PBE gives Zn2SiS4 (#7) an average volume per atom of 20.9 A^3/atom. r2SCAN gives LiB3C (#127) a density of 1.95 g/cm^3, a cohesive energy of 5.77 eV/atom and a DOS at E_F of 0.005 per eV per atom. rev-vdW-DF2 predicts that BaPbF4 (#129) has an area-normalized exfoliation energy of 14.6 meV/Å^2. r2SCAN gives NaMgPtH6 (#216) an average volume per atom of 8.8 A^3/atom. r2SCAN gives Li2MgHgAs2 (P-4m2) a density of 5.32 g/cm^3, an energy relative to competing phases of 11 meV per atom and a cohesive energy of 2.47 eV/atom. When EuCu5 (P6/mmm) is measured, the ordered moment is 7 μB (single crystal, for Eu, 2 K, saturation magnetisation) and the saturation moment per atom is 1.167 μB (single crystal, 2 K, saturation magnetisation). r2SCAN gives EuCu5 (P6/mmm) a largest atomic magnetic moment of 6.73 μ_B, a magnetisation μ_0M of 0.93 T, an absolute spin polarisation at the Fermi level of 22 % and an energy advantage of parallel spin alignment over the best alternative arrangement of 15 meV per magnetic atom. r²SCAN+D3 predicts that Zr2AgH2 (#139) has an average volume per atom of 13.4 A^3/atom. r2SCAN predicts that YNb4Fe8 (P6/mmm) has a largest atomic magnetic moment of 2.77 μ_B, a magnetisation μ_0M of 0.00 T, an absolute spin polarisation at the Fermi level of 0.0 % and an energy advantage of parallel spin alignment over the best alternative arrangement of -7 meV per magnetic atom. r2SCAN gives SrGaGe (#194) a net magnetization of 0.00 μ_B/atom. r2SCAN gives LaMn6GaGe5 (#8) a theoretical energy band gap of 0.00 eV. When CdI2 (hexagonal) is measured, the formation enthalpy is -203.3 kJ/mol (298 K). r²SCAN+D4 gives 4H-CdI2 (P63mc) an enthalpy of formation of -0.72 eV/atom. Measurements on CaTa2O6 (Pnma) find a volume of 12.41 Å³/atom (diffraction). PBE predicts that CaTa2O6 (#15) has an average volume per atom of 13.1 A^3/atom.